Computed values

FeAs2 [Pnnm] (temperature: 300) was studied in Boltzmann equation in PET-OMAD (on a structure that the potential relaxed and DFT didn't), where its Tr(κL)/3 at 300 K (BTE, ML interatomic potential) equals 31.50 W m⁻¹ K⁻¹, its κph at 300 K along the most thermally conductive direction, from the BTE using a machine learning potential (MLP) equals 34.50 W m⁻¹ K⁻¹, its smallest eigenvalue of κ_lat (ML potential, phonon BTE, T = 300 K) equals 29.6 W m⁻¹ K⁻¹, its ratio of largest to smallest principal lattice thermal conductivity at 300 K from the phonon Boltzmann equation with a machine-learnt potential equals 1.17, its average lattice thermal conductivity without isotope scattering at 300 K from the Boltzmann transport equation with a machine-learned interatomic potential equals 31.60 W m⁻¹ K⁻¹ and its mode-averaged relative phonon linewidth ⟨Γ/ω⟩ (MLFF + BTE, 300 K) equals 0.4 %.
Within Boltzmann equation in PET-MAD, on a structure that the potential relaxed and DFT didn't, YCsBr₂F₂ [P4/mmm, No. 123] (temperature: 300) is found to have a Tr(κL)/3 at 300 K (BTE, ML interatomic potential) of 1.88 W m⁻¹ K⁻¹, a κph at 300 K along the most thermally conductive direction, from the BTE using a machine learning potential (MLP) of 2.41 W m⁻¹ K⁻¹, a smallest eigenvalue of κ_lat (ML potential, phonon BTE, T = 300 K) of 0.83 W m⁻¹ K⁻¹, a ratio of largest to smallest principal lattice thermal conductivity at 300 K from the phonon Boltzmann equation with a machine-learnt potential of 2.90, an average lattice thermal conductivity without isotope scattering at 300 K from the Boltzmann transport equation with a machine-learned interatomic potential of 1.88 W m⁻¹ K⁻¹ and a mode-averaged relative phonon linewidth ⟨Γ/ω⟩ (MLFF + BTE, 300 K) of 5.0 %.
Cs₃BiS₄ (cesium bismuth sulfide) [R3c, No. 161] (temperature: 300) was studied in Boltzmann equation in PET-MAD, on a structure that the potential relaxed and DFT didn't, where its Tr(κL)/3 at 300 K (BTE, ML interatomic potential) equals 0.30 W m⁻¹ K⁻¹, its κph at 300 K along the most thermally conductive direction, from the BTE using a machine learning potential (MLP) equals 0.31 W m⁻¹ K⁻¹, its smallest eigenvalue of κ_lat (ML potential, phonon BTE, T = 300 K) equals 0.27 W m⁻¹ K⁻¹, its ratio of largest to smallest principal lattice thermal conductivity at 300 K from the phonon Boltzmann equation with a machine-learnt potential equals 1.12, its average lattice thermal conductivity without isotope scattering at 300 K from the Boltzmann transport equation with a machine-learned interatomic potential equals 0.30 W m⁻¹ K⁻¹ and its mode-averaged relative phonon linewidth ⟨Γ/ω⟩ (MLFF + BTE, 300 K) equals 6.9 %.
ditin trioxide (Sn₂O₃) [Cmcm, No. 63] (temperature: 300) was studied in Boltzmann equation in PET-MAD, on a structure that the potential relaxed and DFT didn't, where its Tr(κL)/3 at 300 K (BTE, ML interatomic potential) equals 8.61 W m⁻¹ K⁻¹, its κph at 300 K along the most thermally conductive direction, from the BTE using a machine learning potential (MLP) equals 15.36 W m⁻¹ K⁻¹, its smallest eigenvalue of κ_lat (ML potential, phonon BTE, T = 300 K) equals 2.10 W m⁻¹ K⁻¹, its ratio of largest to smallest principal lattice thermal conductivity at 300 K from the phonon Boltzmann equation with a machine-learnt potential equals 7.32, its average lattice thermal conductivity without isotope scattering at 300 K from the Boltzmann transport equation with a machine-learned interatomic potential equals 8.73 W m⁻¹ K⁻¹ and its mode-averaged relative phonon linewidth ⟨Γ/ω⟩ (MLFF + BTE, 300 K) equals 3.1 %.
aluminum orthotantalate (AlTaO₄) [I4₁md, No. 109] (temperature: 300) was studied in Boltzmann equation in PET-MAD, on a structure that the potential relaxed and DFT didn't, where its Tr(κL)/3 at 300 K (BTE, ML interatomic potential) equals 10.40 W m⁻¹ K⁻¹, its κph at 300 K along the most thermally conductive direction, from the BTE using a machine learning potential (MLP) equals 13.15 W m⁻¹ K⁻¹, its smallest eigenvalue of κ_lat (ML potential, phonon BTE, T = 300 K) equals 9.03 W m⁻¹ K⁻¹, its ratio of largest to smallest principal lattice thermal conductivity at 300 K from the phonon Boltzmann equation with a machine-learnt potential equals 1.46, its average lattice thermal conductivity without isotope scattering at 300 K from the Boltzmann transport equation with a machine-learned interatomic potential equals 10.41 W m⁻¹ K⁻¹ and its mode-averaged relative phonon linewidth ⟨Γ/ω⟩ (MLFF + BTE, 300 K) equals 1.9 %. Experimentally, AlTaO4 (C2/m) has a thermal conductivity of 3.9 W/(m K) (polycrystal, 94.5% dense, 298 K, laser flash with DSC heat capacity).
Within Boltzmann equation in PET-MAD, on a structure that the potential relaxed and DFT didn't, PtZrSe₄ (platinum zirconium selenide) [P-3m1, No. 164] (temperature: 300) is found to have a Tr(κL)/3 at 300 K (BTE, ML interatomic potential) of 17.25 W m⁻¹ K⁻¹, a κph at 300 K along the most thermally conductive direction, from the BTE using a machine learning potential (MLP) of 25.53 W m⁻¹ K⁻¹, a smallest eigenvalue of κ_lat (ML potential, phonon BTE, T = 300 K) of 0.69 W m⁻¹ K⁻¹, a ratio of largest to smallest principal lattice thermal conductivity at 300 K from the phonon Boltzmann equation with a machine-learnt potential of 37.23, an average lattice thermal conductivity without isotope scattering at 300 K from the Boltzmann transport equation with a machine-learned interatomic potential of 17.73 W m⁻¹ K⁻¹ and a mode-averaged relative phonon linewidth ⟨Γ/ω⟩ (MLFF + BTE, 300 K) of 1.1 %.
Within Boltzmann equation in PET-MAD (on a structure that the potential relaxed and DFT didn't), RhAsTe [P2₁3, No. 198] (temperature: 300, grain: 50) is found to have a Tr(κL)/3 at 300 K (BTE, ML interatomic potential) of 19.10 W m⁻¹ K⁻¹, a κph at 300 K along the most thermally conductive direction, from the BTE using a machine learning potential (MLP) of 19.10 W m⁻¹ K⁻¹, a smallest eigenvalue of κ_lat (ML potential, phonon BTE, T = 300 K) of 19.1 W m⁻¹ K⁻¹, a ratio of largest to smallest principal lattice thermal conductivity at 300 K from the phonon Boltzmann equation with a machine-learnt potential of 1.00, an average lattice thermal conductivity without isotope scattering at 300 K from the Boltzmann transport equation with a machine-learned interatomic potential of 19.80 W m⁻¹ K⁻¹ and a mode-averaged relative phonon linewidth ⟨Γ/ω⟩ (MLFF + BTE, 300 K) of 0.2 %.
Be₅As₆ (beryllium arsenide) [I-4m2, No. 119] (temperature: 300) was studied in Boltzmann equation in PET-MAD, on a structure that the potential relaxed and DFT didn't, where its Tr(κL)/3 at 300 K (BTE, ML interatomic potential) equals 18.24 W m⁻¹ K⁻¹, its κph at 300 K along the most thermally conductive direction, from the BTE using a machine learning potential (MLP) equals 23.69 W m⁻¹ K⁻¹, its smallest eigenvalue of κ_lat (ML potential, phonon BTE, T = 300 K) equals 7.35 W m⁻¹ K⁻¹, its ratio of largest to smallest principal lattice thermal conductivity at 300 K from the phonon Boltzmann equation with a machine-learnt potential equals 3.22, its average lattice thermal conductivity without isotope scattering at 300 K from the Boltzmann transport equation with a machine-learned interatomic potential equals 18.24 W m⁻¹ K⁻¹ and its mode-averaged relative phonon linewidth ⟨Γ/ω⟩ (MLFF + BTE, 300 K) equals 1.2 %.
Within Boltzmann equation in PET-MAD, on a structure that the potential relaxed and DFT didn't, HfTiS6 [P21/m] (temperature: 300) is found to have a Tr(κL)/3 at 300 K (BTE, ML interatomic potential) of 7.72 W m⁻¹ K⁻¹, a κph at 300 K along the most thermally conductive direction, from the BTE using a machine learning potential (MLP) of 15.14 W m⁻¹ K⁻¹, a smallest eigenvalue of κ_lat (ML potential, phonon BTE, T = 300 K) of 0.70 W m⁻¹ K⁻¹, a ratio of largest to smallest principal lattice thermal conductivity at 300 K from the phonon Boltzmann equation with a machine-learnt potential of 21.51, an average lattice thermal conductivity without isotope scattering at 300 K from the Boltzmann transport equation with a machine-learned interatomic potential of 7.79 W m⁻¹ K⁻¹ and a mode-averaged relative phonon linewidth ⟨Γ/ω⟩ (MLFF + BTE, 300 K) of 2.2 %.
Within Boltzmann equation in PET-MAD, on a structure that the potential relaxed and DFT didn't, K3InP2 [Ibam] (temperature: 300) is found to have a Tr(κL)/3 at 300 K (BTE, ML interatomic potential) of 0.83 W m⁻¹ K⁻¹, a κph at 300 K along the most thermally conductive direction, from the BTE using a machine learning potential (MLP) of 0.97 W m⁻¹ K⁻¹, a smallest eigenvalue of κ_lat (ML potential, phonon BTE, T = 300 K) of 0.66 W m⁻¹ K⁻¹, a ratio of largest to smallest principal lattice thermal conductivity at 300 K from the phonon Boltzmann equation with a machine-learnt potential of 1.48, an average lattice thermal conductivity without isotope scattering at 300 K from the Boltzmann transport equation with a machine-learned interatomic potential of 0.83 W m⁻¹ K⁻¹ and a mode-averaged relative phonon linewidth ⟨Γ/ω⟩ (MLFF + BTE, 300 K) of 5.2 %.
Within Boltzmann equation in PET-MAD, on a structure that the potential relaxed and DFT didn't, NaTaS₂ (sodium tantalum sulfide) [P-6m2, No. 187] (temperature: 300) is found to have a Tr(κL)/3 at 300 K (BTE, ML interatomic potential) of 13.70 W m⁻¹ K⁻¹, a κph at 300 K along the most thermally conductive direction, from the BTE using a machine learning potential (MLP) of 17.53 W m⁻¹ K⁻¹, a smallest eigenvalue of κ_lat (ML potential, phonon BTE, T = 300 K) of 6.04 W m⁻¹ K⁻¹, a ratio of largest to smallest principal lattice thermal conductivity at 300 K from the phonon Boltzmann equation with a machine-learnt potential of 2.90, an average lattice thermal conductivity without isotope scattering at 300 K from the Boltzmann transport equation with a machine-learned interatomic potential of 13.76 W m⁻¹ K⁻¹ and a mode-averaged relative phonon linewidth ⟨Γ/ω⟩ (MLFF + BTE, 300 K) of 1.1 %.
LaLuS₃ (lanthanum lutetium sulfide) [Cmcm, No. 63] (temperature: 300) was studied in Boltzmann equation in PET-MAD, on a structure that the potential relaxed and DFT didn't, where its Tr(κL)/3 at 300 K (BTE, ML interatomic potential) equals 3.57 W m⁻¹ K⁻¹, its κph at 300 K along the most thermally conductive direction, from the BTE using a machine learning potential (MLP) equals 4.67 W m⁻¹ K⁻¹, its smallest eigenvalue of κ_lat (ML potential, phonon BTE, T = 300 K) equals 2.98 W m⁻¹ K⁻¹, its ratio of largest to smallest principal lattice thermal conductivity at 300 K from the phonon Boltzmann equation with a machine-learnt potential equals 1.57, its average lattice thermal conductivity without isotope scattering at 300 K from the Boltzmann transport equation with a machine-learned interatomic potential equals 3.59 W m⁻¹ K⁻¹ and its mode-averaged relative phonon linewidth ⟨Γ/ω⟩ (MLFF + BTE, 300 K) equals 1.8 %.
Within Boltzmann equation in PET-OMat, on a structure that the potential relaxed and DFT didn't, K2MgNi3O8 [R-3m] (temperature: 300) is found to have a Tr(κL)/3 at 300 K (BTE, ML interatomic potential) of 8.11 W m⁻¹ K⁻¹, a κph at 300 K along the most thermally conductive direction, from the BTE using a machine learning potential (MLP) of 10.20 W m⁻¹ K⁻¹, a smallest eigenvalue of κ_lat (ML potential, phonon BTE, T = 300 K) of 3.93 W m⁻¹ K⁻¹, a ratio of largest to smallest principal lattice thermal conductivity at 300 K from the phonon Boltzmann equation with a machine-learnt potential of 2.59, an average lattice thermal conductivity without isotope scattering at 300 K from the Boltzmann transport equation with a machine-learned interatomic potential of 8.30 W m⁻¹ K⁻¹ and a mode-averaged relative phonon linewidth ⟨Γ/ω⟩ (MLFF + BTE, 300 K) of 1.0 %.
CuZn₃RhO₅ (copper zinc rhodium oxide) [P3m1, No. 156] (temperature: 300) was studied in Boltzmann equation in PET-MAD, on a structure that the potential relaxed and DFT didn't, where its Tr(κL)/3 at 300 K (BTE, ML interatomic potential) equals 22.85 W m⁻¹ K⁻¹, its κph at 300 K along the most thermally conductive direction, from the BTE using a machine learning potential (MLP) equals 27.29 W m⁻¹ K⁻¹, its smallest eigenvalue of κ_lat (ML potential, phonon BTE, T = 300 K) equals 13.99 W m⁻¹ K⁻¹, its ratio of largest to smallest principal lattice thermal conductivity at 300 K from the phonon Boltzmann equation with a machine-learnt potential equals 1.95, its average lattice thermal conductivity without isotope scattering at 300 K from the Boltzmann transport equation with a machine-learned interatomic potential equals 24.70 W m⁻¹ K⁻¹ and its mode-averaged relative phonon linewidth ⟨Γ/ω⟩ (MLFF + BTE, 300 K) equals 0.7 %.
Within Boltzmann equation in PET-MAD, on a structure that the potential relaxed and DFT didn't, CaGa2As2 [R-3m] (temperature: 300, grain: 50) is found to have a Tr(κL)/3 at 300 K (BTE, ML interatomic potential) of 7.27 W m⁻¹ K⁻¹, a κph at 300 K along the most thermally conductive direction, from the BTE using a machine learning potential (MLP) of 7.57 W m⁻¹ K⁻¹, a smallest eigenvalue of κ_lat (ML potential, phonon BTE, T = 300 K) of 6.68 W m⁻¹ K⁻¹, a ratio of largest to smallest principal lattice thermal conductivity at 300 K from the phonon Boltzmann equation with a machine-learnt potential of 1.13, an average lattice thermal conductivity without isotope scattering at 300 K from the Boltzmann transport equation with a machine-learned interatomic potential of 7.34 W m⁻¹ K⁻¹ and a mode-averaged relative phonon linewidth ⟨Γ/ω⟩ (MLFF + BTE, 300 K) of 1.1 %.
Within Boltzmann equation in PET-OMAD (on a structure that the potential relaxed and DFT didn't), sulvanite NbCu₃Te₄ (temperature: 300) is found to have a Tr(κL)/3 at 300 K (BTE, ML interatomic potential) of 4.58 W m⁻¹ K⁻¹.